Computed values

[HSE12s] ordered Hf0.5Zr0.5VSe4 [C2/m, no. 12], sheet, 2 layers: largest spin moment on one atom = 1.807 μB
[hybrid DFT (HSE06)] PtZn7 [Fm-3m, no. 225], neutral C interstitial defect (C_i), 32-atom cell, Zn-rich (remark: doubtful: it includes the strain energy of another functional's geometry): formation energy = 3.44 eV
[DFT (PBEsol)] Ni2AuIn(10-10) surface [P6mm, no. 183], 5.8 Å film (remark: doubtful): density of states within about 0.2 eV of the Fermi level = 0.802 states/eV per atom
[DFT (LDA)] MoB3 [R-3m, no. 166], Ga dopant on a B site (Ga_B), 1 in 24: density of states within about 0.4 eV of the Fermi level = 0.142 states/eV per atom
[r²SCAN+rVV10] hexagonal PtSn, Fe dopant on a Pt site (Fe_Pt), 1 in 16 (remark: doubtful: it includes the strain energy of another functional's geometry): substitution energy = 1.56 eV
[DFT (PBEsol)] Rh3Co4 [I4/mmm, no. 139], Ni dopant on a Co site (Ni_Co) (site 2 of 2), 1 in 20: density of states within about 0.4 eV of the Fermi level = 1.385 states/eV per atom, spin polarisation near the Fermi level = -16.55 %, net spin moment of the cell = 36.34 μB, largest spin moment on one atom = 1.747 μB
[hybrid DFT (HSE06)] ZrV2B2 [I4/mmm], Mo substituting for V, 1 in 10: density of states within about 0.4 eV of the Fermi level = 0.331 states/eV per atom
[vdW-DF-C09] CuAlTe2 [I-42d]: computed widest gap near the Fermi level = 1.264 eV, computed gap between filled and empty levels = 1.264 eV [lab value: band gap = 2.06 eV]
[DFT (PBEsol)] ZrGaSe [P4/nmm, no. 129], neutral Se on the Ga site (Se_Ga), 24-atom cell, from the pure elements: formation energy = -1.35 eV
[DFT (PBEsol)] Mg3ScNi4 [P4/mmm, no. 123]: lowest optical phonon at the zone centre (negative if imaginary) = 95.17 cm⁻¹
[TASK] CaCoPdGe2 [I-4m2]: density of states within about 0.2 eV of the Fermi level = 0.427 states/eV per atom, spin polarisation near the Fermi level = 3.50 %, largest spin moment on one atom = 1.271 μB
[DFT (r2SCAN)] LaAgInGa [F-43m]: volume = 23.2 Å³/atom